{"formula": "AgBS2(001) surface", "sg": "C2/c", "case": "11.6 Å film", "xc": "PBEsol+D3(BJ)", "ionization energy [eV]": 5.93}
{"formula": "Zr3Ag5(110) surface", "sg": "P4/mmm", "case": "9.4 Å film", "xc": "r2SCAN", "work function [eV]": 4.15}
{"formula": "MnFeRh4Al2", "sg": "P4/mmm", "case": "point defect Ag_Rh, 1 in 16", "xc": "PBEsol", "substitution energy [eV]": 1.67}
{"formula": "Li2BeSiSe4", "sg": "I-4", "xc": "r2SCAN", "lattice constant a [Å]": 5.798, "lattice constant c [Å]": 10.02}
{"formula": "BaMg2Si2", "sg": "I4/mmm", "case": "(100) surface, 6.9 Å film", "xc": "HSEsol", "work function [eV]": 3.50}
{"formula": "MnPt5P", "sg": "P4/mmm", "xc": "BEEF-vdW", "magnetic moment [μB per atom]": 0.65, "experiment": "saturation moment per atom 0.6414 μB (layered tetragonal, single crystal, in a saturating field, 2 K, magnetisation)"}
{"formula": "KSr2RuO5", "sg": "Immm", "xc": "r2SCAN", "remark": "not the ground state", "volume [Å³ per atom]": 15.2}
{"formula": "RaS2", "sg": "C2/c", "xc": "PBEsol", "remark": "doubtful", "electron effective mass [electron masses]": 0.44}
{"formula": "TiW4CN4", "sg": "Amm2", "case": "neutral point defect V_C, 50-atom cell", "xc": "r2SCAN", "density of states within about 0.4 eV of the Fermi level [states/eV per atom]": 0.382}
{"formula": "Co5Si", "sg": "P4/mmm", "case": "(101) surface, 9.9 Å film", "xc": "HSE06", "remark": "doubtful: it includes the strain energy of another functional's geometry", "surface energy [J/m²]": 1.89}
{"formula": "CaRuNiSi2", "sg": "I-4m2", "xc": "PBEsol", "formation energy [eV per atom]": -0.73}
{"formula": "LiGaSi(110) surface", "sg": "F-43m", "case": "10.3 Å film", "xc": "r2SCAN", "mean distance to the nearest neighbour [Å]": 2.495, "distance between the film's outermost nuclei [Å]": 8.874, "shortest distance between two atoms [Å]": 2.424}